First-principles data

crystal	symmetry	experiment	theory	calculated electronic band gap [eV]
OsBa2NaO6	Fm-3m, #225	-	DFT-HSE06	1.12
Cd15Ba2Li2	R-3m, #166	-	DFT-r2SCAN	0.00
CdPb2F6	P-62m, #189	-	PBE0	4.79
Zr3Te2S2Cl4	P2	-	HSEsol	0.67
CuSi2P3	Cc, #9	-	DFT-HSE06	0.98
lutetium oxide hydroxide (LuO(OH))	Pnma, #62	-	DFT-HSE06	5.58
BeSi4As2	I41/amd, #141	-	DFT-HSE06	1.01
GaMg2CuS4	Pmn21, #31	-	DFT-HSE06	3.08
silver tetraiodobismuthate (AgBiI4)	P2/m, #10	AgBiI4 (rudorffite, hexagonal setting, R-3m): band gap = 1.72 eV (powder, UV-vis diffuse reflectance)	DD-RSH-CAM with spin-orbit coupling	1.79
InCd4Gd	F-43m, #216	-	DFT-r2SCAN	0.00
InTlBa2	Fm-3m, #225	-	DFT-r2SCAN	0.00
In2SrAs2	P63/mmc, #194	-	DFT-HSE06	0.28
Ti9N	P6322	-	DFT-r2SCAN	0.00
Cs2Li2SnO4	P-1	-	evGW0	5.62
NaKSi8	P2/m, #10	-	r2SCAN+rVV10	0.11
Pa2UMo	Fm-3m	-	DFT-PBE	0.00